At the HSE06 with spin-orbit coupling where it matters, at 300 K level, BeMgS2 (I-42d, No. 122) shows a density-of-states mass of the holes in HSE06 of 1.27 mₑ.
According to r2SCAN, Gd2OS2 (Pnma) has a net magnetic moment of 0.00 μB/atom.
According to r2SCAN+rVV10, AuI4Li (P21/c, No. 14) has a shear modulus of 9 GPa and a Young's modulus of 22 GPa.
At the RPBE level, a (0001)-oriented CuLi2P surface (P63/mmc, No. 194) (remark: on (0001), next to Cu, Li and P) shows a barrier to splitting adsorbed N2 in RPBE of 3.97 eV, a barrier to splitting gaseous N2 in RPBE of 3.81 eV, an energy of N2's fragments side by side in RPBE of 2.29 eV and a transition-state energy for splitting N2 in RPBE of 3.808 eV.
According to r2SCAN+rVV10, Zn5Te4Se (I-4) has a density of 5.65 g/cm³, an energy above competing phases of 8 meV/atom and a cohesive energy of 2.68 eV/atom.
At the r2SCAN level, a (20-1)-oriented Bi12CuIn3O28 surface (C2, No. 5) (remark: may be polar) shows a surface energy of 0.63 J/m2.
At the PBEsol level, Zr6As2O (C2/m) shows a calculated band gap of 0.00 eV.
According to r2SCAN, AlNi12V3 (P-6m2, No. 187) has a volume of 10.9 Å³/atom.
According to r2SCAN+rVV10, Mn3Zn5 (Cmmm, No. 65) has a shear modulus of 45 GPa and a Young's modulus of 117 GPa.
According to r2SCAN+rVV10, a (100)-oriented GeIn2Na2Se6 surface (Cc, No. 9) (remark: may be polar) has a surface energy of 0.46 J/m2.
According to HSE06, AlLiSe4Zn2 (I-42m, No. 121) has a calculated band gap of 3.06 eV.
According to HSE06, La3InO6 (R-3) has a calculated band gap of 4.96 eV.
At the r2SCAN level, Zr3BeP2 (Pnma) shows a bulk modulus of 154 GPa.
According to HSE06, Se2TeY2 (Immm, No. 71) has a calculated band gap of 2.14 eV.
At the r2SCAN+rVV10 level, BiS6Sc3 (Pnma, No. 62) shows a bulk modulus of 65 GPa.
According to r2SCAN, Ag2LiPS4 (I-42m, No. 121) has a formation energy of -0.52 eV/atom.
At the r2SCAN level, a (101)-oriented CuGa2Ta surface (I4/mmm, No. 139) (remark: perhaps lowered by a distortion) shows a surface energy of 0.79 J/m2.
According to r2SCAN, Ba2ThS6 (P42/nmc) has a calculated band gap of 1.58 eV. Measurements on it find a band gap of 2.46 eV (optical measurement).
At the r2SCAN+rVV10 level, Ba2BrP (R-3m, No. 166) shows a density of 4.34 g/cm³, an energy above competing phases of -64 meV/atom and a cohesive energy of 4.22 eV/atom. Measurements on Ba2BrP (R-3m) find a density of 4.33 g/cm³ (anti-α-NaFeO2 type).
At the r2SCAN level, a (101)-oriented Ba3O5Sn surface (I4/mcm, No. 140) (remark: may be polar) shows a surface energy of 1.13 J/m2.
At the r2SCAN's bands with HSE06's correction to the gap (with spin-orbit coupling) level, Bi2CaO6 (P-31m, No. 162) (temperature: 300, carriers: electrons, doping: 19) shows a calculated band gap with spin-orbit coupling of 2.85 eV.
At the r2SCAN level, the (10-11) surface of Cs2SeS (P31m) (remark: perhaps lowered by a distortion) shows a surface energy of 0.22 J/m2.
At the the study of adsorption in HSE06+D4 (starting from r2SCAN's structures) level, a (310)-oriented BeCuGaSe3 surface (C2221, No. 20) (slab: large) (remark: at this coverage) shows an adsorption energy of H by HSE06+D4 of 0.69 eV.
At the r2SCAN level, interstitial B in Pt2Te (P63/mmc) (remark: sensitive to the k-mesh) shows a binding energy of one added B atom of -0.76 eV.
According to RPA, on RPBE's structures, a (001)-oriented InNdNi2 surface (Pmma, No. 51) has an adsorption energy of OH in the RPA of -1.38 eV.
At the r2SCAN+rVV10 level, As12BaRh4 (Im-3, No. 204) shows a volume of 18.7 Å³/atom.
At the r2SCAN+rVV10 level, CdCl3H (P21/m, No. 11) shows a volume of 21.9 Å³/atom.
At the r2SCAN+rVV10 level, chalcopyrite As2BeGe shows a formation energy of -0.24 eV/atom.
According to RPBE, the (0001) surface of Sc2AuZn16 (R3m) (remark: relaxed again to a volume 8% larger than its try's) has an adsorption energy of C by RPBE of 2.18 eV.
At the r2SCAN level, a (110)-oriented Pt4Ta11 surface (P42/mnm, No. 136) (slab: large) shows an adsorption energy of F by r2SCAN of -2.574 eV.
According to r2SCAN, a (10-12)-oriented Cu2P2Th surface (P-3m1, No. 164) has a surface energy of 0.79 J/m2.
According to r2SCAN+rVV10, GaLiS4Zn2 (I-42m, No. 121) has a formation energy of -1.08 eV/atom.